{"compound": "tetragonal hafnium titanate (HfTiO4)", "space_group": "#109", "system": "+2.25% biaxial strain in the (001) plane", "method": "LDA", "calculated minimum direct band gap [eV]": 2.494}
{"compound": "tetragonal K3TaO8", "space_group": "#121", "system": "-0.75% biaxial strain in the (001) plane", "method": "r²SCAN+D3(BJ)-ATM", "effective mass of electrons [m_e]": 1.52}
{"compound": "LiCl", "space_group": "P63mc", "method": "rSCAN", "calculated energy gap [eV]": 6.57, "experiment": "LiCl (NaCl structure, Fm-3m): band gap 9.4 eV"}
{"compound": "orthorhombic strontium fluoride (SrF2)", "space_group": "#62", "system": "+3.6% shear strain between [001] and [010]", "method": "PBE", "softest optical mode frequency at q = 0 (negative if unstable) [cm⁻¹]": 52.65, "orientationally averaged electronic relative permittivity εr,∞": 2.368, "n∞ (orientational average)": 1.539, "experiment": "unstrained SrF2 (Pnma): refractive index 1.482 (at 589 nm, 9-coordinate polymorph); unstrained SrF2 (fluorite, Fm-3m): electronic permittivity 2.07 (80 K)"}
{"compound": "tetragonal Sr3Ni2O5F2", "space_group": "#139", "method": "PBE+U", "magnetic moment [μ_B/atom]": 0.17}
{"compound": "Cu2InGaO4", "space_group": "P-3m1", "system": "+0.8% biaxial strain in the (10-10) plane", "method": "PBEsol", "remark": "doubtful: it includes the strain energy of another functional's geometry", "strain energy [meV atom⁻¹]": 4.409}
{"compound": "rhombohedral Ba2BiTaO6", "method": "PBE0@PBE", "calculated minimum direct band gap [eV]": 4.486, "experiment": "Ba2BiTaO6 (R-3): band gap 3.2 eV (film, 40 nm, optical absorption)"}
{"compound": "Cu2Sc2S3Se", "space_group": "C2", "method": "PBEsol", "d_min(Cu–first shell) [angstrom]": 2.272, "longest Cu bond length in the first coordination shell [angstrom]": 2.444}
{"compound": "SnSSe", "system": "free-standing 2D crystal", "method": "LDA", "electron affinity (EA) [eV]": 5.42}
{"compound": "FeNi6Al", "space_group": "P4/mmm", "method": "SevenNet-0 (machine-learned potential)", "cell volume per atom [Å³ per atom]": 11.1}
{"compound": "orthorhombic Sr2Cr2O5", "space_group": "#55", "method": "PBE+U", "unit-cell parameter a [angstrom]": 5.623, "b lattice parameter [angstrom]": 10.77, "c lattice constant [angstrom]": 3.968}
{"compound": "trigonal Mo2S3Se", "space_group": "#156", "method": "PET-OMAD-S+D3(BJ) (machine-learned potential)", "remark": "without LO-TO splitting", "highest optical phonon frequency at Γ [cm⁻¹]": 460}